Computed values

Formula; Symmetry; System; Method; Remark; Result; lab value
WMoTe4; P-6m2; neutral W vacancy, 24-atom cell, from the pure elements; LDA; doubtful: it includes the strain energy of another functional's geometry; formation energy E_f 2.7 eV; -
Ta₃Nb₃Sn₂; Pmm2, no. 25; -; PBEsol; -; E_form -0.2 eV atom⁻¹; -
GaSb₃Se₂Te₄; -; two-dimensional crystal; PBE; doubtful; ionisation energy 4.8 eV; -
ZrMoS₄; P6̄m2, no. 187; neutral missing S atom (v_{S}) (next to 3 Zr), calculated in a cell of 24 atoms; GFN1-xTB (tight binding); doubtful: it relaxed to a cell whose proportions differ from the given one's by over 8%; density of states within about 0.4 eV of the Fermi energy 0.432 states/eV per atom; -
Al₃PAsSb; P3m1, no. 156; Si on the Al site (Si_{Al}) (next to 3 As and 1 Sb), 3.7% Si doping; PBEsol; -; calculated electronic gap between occupied and empty levels 0.000 eV; -
K₂Na₂AsCl; Pmn2₁, no. 31; -; WC; -; average volume per atom 29 Å3/atom; -
YSc2N3; Cmcm; -; B3LYP; -; calculated electronic band gap 1.5 eV; -
MgHgSeTe; R3m, no. 160; Tl on the Hg site (Tl_{Hg}), 25% Tl doping; PW91; -; calculated electronic gap between occupied and empty levels 0.000 eV; -
rhombohedral LaGaO₃; R3̄c, no. 167; -; LDA (VWN); -; calculated electronic band gap 3.6 eV; LaGaO3 (orthorhombic perovskite, Pnma): band gap 4.4 eV
AlSc₂N₃; C2/m, no. 12; -; PET-OMat-S (machine-learned potential); -; E_form -1.6 eV atom⁻¹; -
β-Sn₃N₄; -; -; PBE; -; calculated direct band gap 0.286 eV; Sn3N4 (γ, spinel, Fd-3m): band gap 1.55 eV
Sb₄S₃Se₃; Pmn2₁, no. 31; -; LDA; -; calculated direct band gap 1.002 eV; Sb4S3Se3 (alloy, Pnma): band gap 1.33 eV (nanostructure, optical absorption)
Hf₈Al₃Ga; P422, no. 89; -; AM05; doubtful: it includes the strain energy of another functional's geometry; energy of mixing ΔE_mix (reference states: Hf₂Ga and Hf₂Al, both in space group I4/mcm) -1.427 meV atom⁻¹; -
CoPtGeSi; P2₁, no. 4; (1 0 0) facet, thickness t = 9.6 Å; PBE; -; specific surface energy 0.7 J/m2; -
rutile HfO2; P42/mnm; (001) surface, 4.9 Å film; HSE06@PBE; -; ionisation energy 6.0 eV; -
SnSiO₄; I4̄, no. 82; (1 0 0) facet, thickness t = 7.9 Å; PET-OMAD-S (machine-learned potential); -; specific surface energy 0.4 J/m2; -
ZnTiO₃; P1̄, no. 2; -; PBEsol; -; "calculated width of the largest electronic gap close to EF 3.061 eV; calculated electronic gap between occupied and empty levels 3.061 eV"; ZnTiO3 (R-3): band gap 3.1 eV
face-centered cubic Pd; -; (1 1 1) facet, thickness t = 9.0 Å; EAM (force field); -; specific surface energy 1.2 J/m2; Pd (fcc, Fm-3m): mean surface energy 2.1 J/m²
BiRuO₃; R3c, no. 161; Pb on the Bi site (Pb_{Bi}), on 1 of 6 sublattice sites; PET-OMAD-S (machine-learned potential); -; substitution energy E_sub 0.0 eV; -
CuInTe2; I-42d; (110) surface, 6.5 Å film; LDA; -; CBM depth below vacuum 4.8 eV; -
La₂PtAu; Amm2, no. 38; (0 1 0) facet, thickness t = 7.9 Å; PBEsol; -; "average distance from each atom to its closest neighbor 2.897 Å; film thickness t from the outermost nuclear positions 5.900 Å; minimum interatomic distance 2.811 Å"; -
Ge₇C; P3m1, no. 156; neutral missing C atom (v_{C}), calculated in a cell of 32 atoms; PBEsol; -; density of states within about 0.4 eV of the Fermi energy 0.202 states/eV per atom; -
Suzuki-type Li6MgCl8; Fm-3m; neutral Cl vacancy (5-fold site), 30-atom cell, from the pure elements; PW91; -; formation energy E_f 4.9 eV; -
SnSi4Ge5; R3m; neutral Ge vacancy (site 4 of 5), 30-atom cell; PBEsol; -; "avg. 1NN radial relaxation around the defect (+ outward, − inward) -0.610 Å; largest atomic shift in the host crystal 2.072 Å"; -